C6H6AgClN4O4 (P-1): theory against experiment

Volume: measured: 11.52 Å³/atom (298 K, diffraction) | calculated: r2SCAN+rVV10 10.75 Å³/atom